crystal & space group & system & theory & remark & result & experimental value \\
\hline
δ-yttrium dihydride & Fm$\bar{3}$m & - & PBEsol & - & V/N 11.4 Å3/atom & volume = 12.02 Å³/atom (diffraction) \\
cubic Al1 Au2 Hf1 & Fm$\bar{3}$m & - & vdW-DF2 & - & V/N 19.6 Å3/atom & - \\
MgCu$_{2}$ Laves phase & - & - & SCAN & - & cell length a 6.912 angstrom & a = 7.05 Å (cubic Laves, MgCu2 type) \\
antifluorite lithium selenide & - & - & PET-OMATPES (a learned potential that was trained on r2SCAN), at its own relaxed structure and not DFT's & - & V/N 17.7 Å3/atom & volume = 18.05 Å³/atom (diffraction) \\
monoclinic Gd1 H2 N1 O5 & P2$_{1}$ & - & BLYP & - & E$_{form}$ -1.45 eV atom⁻¹ & - \\
orthorhombic Ba1 Cu1 Dy2 O5 & Pnma & - & RPBE & - & high-frequency dielectric constant 6.19 & - \\
B20 CoSi & P213 & - & OFR2 & - & E$_{form}$ -0.57 eV atom⁻¹ & formation enthalpy = -100.5 kJ/mol (cubic) \\
cesium silver bismuth chloride double perovskite & - & - & HSEsol & - & V/N 30.6 Å3/atom & volume = 31.43 Å³/atom (293 K, diffraction) \\
tetragonal BaMn$_{2}$As$_{2}$ (barium manganese arsenide) & I4/mmm & on the r2SCAN structure & B3LYP & - & calculated lowest direct bandgap 1.75 eV & - \\
brucite magnesium dihydroxide & P$\bar{3}$m1 & - & PBEsol & - & E$_{form}$ -1.80 eV atom⁻¹ & formation enthalpy = -924.66 kJ/mol (298 K) \\
malayaite (CaSnSiO$_{5}$) & - & - & r2SCAN+rVV10 & - & V/N 12.1 Å3/atom & volume = 12.13 Å³/atom (300 K, diffraction) \\
trigonal LiCaAlF$_{6}$ (lithium calcium hexafluoroaluminate) & P$\bar{3}$1c & - & PBE+D3 & - & V/N 11.8 Å3/atom & volume = 11.57 Å³/atom (diffraction) \\
orthorhombic Ga1 K1 Se4 Sn1 & I222 & - & AM05 & - & E$_{form}$ -0.70 eV atom⁻¹ & - \\
tetragonal Fe1 O4 Sb2 & P4$_{2}$/mbc & - & HSE06 & the highest polar mode's & zone-center TO phonon frequency 709 cm⁻¹ & - \\
rhombohedral LaAlO3 & R-3c & - & HSE06 & - & cell length a 5.360 angstrom; lattice constant c 13.069 angstrom & a = 3.793 Å (perovskite, pseudocubic lattice parameter) \\
manganocolumbite (manganese niobate) & - & - & r2SCANh & - & Mn spin moment 4.20 μB & - \\
grossular (Ca$_{3}$Al$_{2}$Si$_{3}$O$_{12}$) & - & - & r2SCAN+D3 & - & cell length a 11.806 angstrom & a = 11.837 Å (100 K, diffraction) \\
monoclinic I6 Pb5 S2 & C2/m & - & r2SCAN+rVV10 & - & V/N 35.7 Å3/atom & volume = 35.26 Å³/atom (diffraction) \\
Tl2Hg3Se4 & C2/c & - & revPBE+D3 & - & V/N 27.1 Å3/atom & volume = 27.26 Å³/atom (293 K, diffraction) \\
rhombohedral Tl$_{3}$AsSe$_{3}$ (thallium arsenic selenide) & R3m & - & r2SCAN+rVV10, corrected for spin-orbit coupling & - & calculated lowest direct bandgap 0.66 eV & band gap = 1.3 eV \\
hexagonal InGaO$_{3}$ & P6$_{3}$/mmc & - & HSE06 & - & calculated energy band gap 3.29 eV & InGaO3 (β-Ga2O3 type, C2/m): band gap = 3.3 eV (approximate) \\
CuHg(SeO3)2 & P21/c & - & MS2 & - & Cu spin moment 0.69 μB & - \\
rhombohedral Ir3 La1 & R$\bar{3}$m & - & optB88-vdW & - & cell length a 5.415 angstrom; lattice constant c 26.732 angstrom & a = 5.32, c = 26.34 Å (rhombohedral PuNi3 type, hexagonal setting, diffraction) \\
monoclinic Cu3 K1 S2 & C2/m & - & PBEsol & - & E$_{form}$ -0.50 eV atom⁻¹ & - \\